formula  space group  system  functional  calculated band gap [eV]  lab value
ruthenium nickel silicide RuNiSi4  No. 123  -  r2SCAN  0.00  -
chalcostibite CuSbS2  -  (100) face, 9.0 Å thin film  HSE06  1.05  bulk CuSbS2 (Pnma): band gap 1.5 eV
greenockite (CdS)  -  -  GLLB-SC  2.49  band gap 2.45 eV (wurtzite)
GaAl5PAs2Sb3  No. 6  -  HSE06  1.25  -
MoP2  C2/m  (100) surface, 14.7 Å film  r2SCAN  0.00  bulk MoP2 (orthorhombic Cmc21): band gap 0 eV (metallic, no gap)
rock salt LiCl  No. 225  (110) face, 10.7 Å thin film  HSE06@PBE  6.38  bulk LiCl (Fm-3m): band gap 9.5 eV (approximate, exciton absorption not clearly separated, optical absorption)
Pd-Sn compound PdSn4  No. 68  (001) face, 9.6 Å thin film  PBE  0.00  -
CuBiSeO  No. 129  (100) face, 3.9 Å thin film  HSE06  1.16  bulk CuBiSeO (ZrSiCuAs type, P4/nmm): band gap 0.82 eV
delta-GaSe  No. 186  ultrathin sheet, 1 ML  HSE06@PBE  2.90  GaSe (P63mc): band gap 3.5 eV (film, 1 layer, 77 K, scanning tunnelling spectroscopy)
WMoS2Se2  Cm  -  HSE06@PBE  1.33  WMoS2Se2 (alloy, P63/mmc): optical gap 1.74 eV (nanostructure, UV-Vis absorbance)
rhenium cobalt silicide ReCoSi2  No. 4  -  PBE  0.00  -
strontium scandium silicide SrScSi4  No. 119  (100) face, 8.4 Å thin film  r2SCAN+rVV10  0.00  -
3C-SiC  No. 216  -  HSE06  2.37  band gap 2.36 eV (3C, 298 K)
Zr2Co2BiSb  P-4m2  -  PBEsol  1.01  -
NiFe  P4/nmm  (110) surface, 3.5 Å film  PBE  0.00  -
1T-PtS2  -  ultrathin sheet, 4L  rev-vdW-DF2  0.55  PtS2 (1T layered, P-3m1): band gap 1.03 eV (few layers, film, 3.8 nm, 77 K, STS)